| Crystal | Space group | Method | Shear modulus G [GPa] | Elastic modulus (E) [GPa] | expt. |
|---|---|---|---|---|---|
| Mg4Bi2O9 | P-3c1 | r²SCAN+rVV10 | 78 | 198 | - |
| CrGeO2 | R-3m | r2SCAN meta-GGA | 73 | 189 | - |
| Mo2C | P-31m | r2SCAN meta-GGA | 155 | 399 | Mo2C (Pbcn): shear modulus 139 GPa (ultrasonic pulse-echo); Mo2C (hexagonal, P63/mmc): Young's modulus 530 GPa |
| Ti3Sc5N8 | R-3m | r2SCAN meta-GGA | 187 | 447 | - |
| Ir5NiSc2B2 | P4/mbm | r2SCAN meta-GGA | 84 | 227 | - |
| AlFeHo | Amm2 | r2SCAN meta-GGA | 57 | 141 | - |
| Fe3Co | P4/mmm | r2SCAN meta-GGA | 108 | 273 | - |
| Bi3GeSe6 | Cmc21 | r²SCAN+rVV10 | 13 | 36 | - |
| MoB3 | R-3m | r2SCAN meta-GGA | 234 | 548 | - |
| BeCu4Er | R3m | r2SCAN meta-GGA | 54 | 142 | - |
| MoCa3O6 | P21/c | r²SCAN+rVV10 | 69 | 176 | - |
| Ni4MgO8 | Imm2 | r²SCAN+U | 59 | 157 | - |